Computed values

Compound  Space group  Functional  Remark  Result  observed
Ti₂Ni₃  #12  DFT-HSE06  -  calculated electronic band gap 0.00 eV  -
RaSrMgMoO₆  #216  DFT-PBEsol  without LO-TO splitting  highest Γ-point phonon frequency 781 1/cm  -
In₂TlAl₂Sb₅  #44  DFT-HSE06  -  calculated electronic band gap 0.45 eV  -
hexagonal BN  -  HSE12s  -  calculated direct gap Eg,dir 6.179 eV  BN (hexagonal (layered), P63/mmc): smallest direct gap 6.42 eV (film, 300 K, photocurrent excitation spectroscopy)
ZnReO₃  #148  SevenNet-0 (machine-learned potential)  doubtful: it relaxed to a cell whose proportions differ from the given one's by over 8%  V/N 11.1 Å³/atom  -
MnCoPtAl  F-43m  r2SCAN+rVV10  -  magnetization M 1.25 μ_B/atom  -
Y₃CuPd₂In₃  #174  DFT-r2SCAN  -  crystal density 7.611 g/cm³; avg. NN distance rNN 2.863 Å; lattice constant a 7.622 Å; lattice parameter c 3.850 Å; average nearest-neighbor distance around Cu (CN = 9) 2.955 Å; average nearest-neighbor distance around Pd (CN = 9) 2.920 Å  -
CuC4N3  Ima2  HISS  -  calculated electronic band gap 4.78 eV  -
Al₃InSi₂O₁₀  #34  r2SCAN0  -  calculated direct gap Eg,dir 7.100 eV  -
Sc₃CuNi₂  #123  DFT-r2SCAN  -  resistivity ρ at 300 K 13.3 μΩ cm  -
MgScGa₆  #123  optB86b-vdW  -  E_form -0.28 eV atom⁻¹  -
Zn₃SeTe₂  #119  Stillinger-Weber (force field)  -  bulk modulus B0 67 GPa  -